DFT results

crystal & space group & case & lab value & method & remark & result \\
\hline
orthorhombic tin selenide & #62 & freestanding sheet, 1 monolayer & - & rev-vdW-DF2 & - & average distance from each atom to its closest neighbor 2.719 Å; distance between the outermost atomic planes 2.814 Å; lattice parameter a 4.275 Å; b 4.339 Å \\
HfSiN₂O & #4 & Bi_Si, 1 out of 6 & - & r2SCAN & - & lattice parameter a 5.904 Å; b 5.305 Å; lattice parameter c 5.933 Å; mean dopant–neighbour distance over the 4 closest atoms 2.177 Å; change in cell volume per atom 4.658 % \\
ordered Sc₀.₆₂₅Al₀.₃₇₅N & #187 & neutral V_N (site 2 of 5), 48-atom supercell, referenced to the pure elements & - & LDA & doubtful: it includes the strain energy of another functional's geometry & formation energy 4.5 eV \\
ordered In₀.₄Ga₀.₂Al₀.₄As & #8 & (010) surface plane, 8.3 Å thick & - & PBEsol & - & surface energy 0.6 J m⁻² \\
ordered Ge₀.₅Si₀.₅O₂ & #31 & neutral V_Ge, periodic cell with 48 atoms & - & PBEsol & doubtful: the moment doesn't fit the electron count, so bands are partly filled on this k-mesh & theoretical maximum bandgap in the neighbourhood of the Fermi energy 3.002 eV; theoretical HOMO-LUMO gap 0.000 eV \\
TiTaSi4 & F222 & Zr substituting for Ta, 16.7% Zr & - & PBEsol & - & lattice parameter a 4.807 Å; b 8.267 Å; lattice parameter c 8.587 Å; mean dopant–neighbour distance over the 10 closest atoms 2.717 Å; change in cell volume per atom 1.075 % \\
GeSb₂STe₃ & #160 & freestanding sheet, 1 monolayer & - & rev-vdW-DF2 & - & cleaving energy 0.4 J m⁻² \\
TiNiSi₂ & #123 & Ta_Ti, 1 out of 8 & - & PBEsol & - & density of states within about 0.4 eV of the Fermi energy 0.504 states/eV per atom \\
Ge₁₁Si₄C & #6 & neutral V_Si (site 1 of 4), periodic cell with 32 atoms & - & rev-vdW-DF2 & - & density of states within about 0.4 eV of the Fermi energy 0.192 states/eV per atom \\
CuZn & #166 & (10-10) surface plane, 3.8 Å thick & - & PBEsol & - & surface energy 1.4 J m⁻² \\
ordered In₀.₇₅Al₀.₁₂₅Ga₀.₁₂₅Te₀.₈₇₅S₀.₁₂₅ & #8 & - & - & PBEsol & - & enthalpy of formation -0.3 eV per atom \\
ordered Hf₀.₂₅Zr₀.₇₅C & #221 & Zr-site vanadium, 1 out of 12 & - & PBEsol & - & substitutional energy 1.8 eV \\
TiTaCo6 & P4/mmm & - & - & PBEsol & - & density of states within about 0.4 eV of the Fermi energy 1.198 states/eV per atom \\
ilmenite-type lithium niobate & - & (0001) surface plane, 14.2 Å thick & - & PBE+D2 & doubtful: it includes the strain energy of another functional's geometry & surface energy 0.6 J m⁻² \\
rock-salt calcium selenide & - & (001) surface plane, 8.8 Å thick & CaSe (Fm-3m): electron affinity 2.32 eV (temperature dependence of conductivity and thermionic emission) & HSE06@PBE & - & electron affinity 2.0 eV \\
NbNO & C2/m & - & NbNO (P21/c): volume 10.65 Å³/atom (diffraction) & MACE-MPA-0+D3(BJ) (machine-learned potential) & - & volume per atom 14 Å3/atom \\
HfSnGeSiO₈ & #2 & - & - & HSE03 & - & theoretical energy band gap 3.4 eV \\
RuIrCo & P3m1 & neutral Ir vacancy, 27-atom cell, from the pure elements & - & LDA & - & formation energy 2.5 eV \\
Zr2N2ClBr & R3m & sheet, 2 layers & - & HSE06 & - & theoretical minimum direct energy gap 2.924 eV \\
Al₂GaPAs₂ & #44 & (100) surface plane, 9.9 Å thick & - & HSE06@PBE & - & electron affinity 4.3 eV \\
ordered In₀.₂Al₀.₈P & #160 & (11-20) surface plane, 3.9 Å thick & - & PBEsol & - & theoretical energy band gap 2.1 eV \\
PbCdTe2 & R3m & - & - & vdW-DF-cx & doubtful & conduction-band effective mass 0.35 m₀ \\
V₃GeN & #63 & (110) surface plane, 5.7 Å thick & - & r2SCAN & - & surface energy 2.3 J m⁻² \\
Janus SnSSe & P3m1 & sheet, 1 layer & - & LDA & doubtful & ionisation energy 6.1 eV \\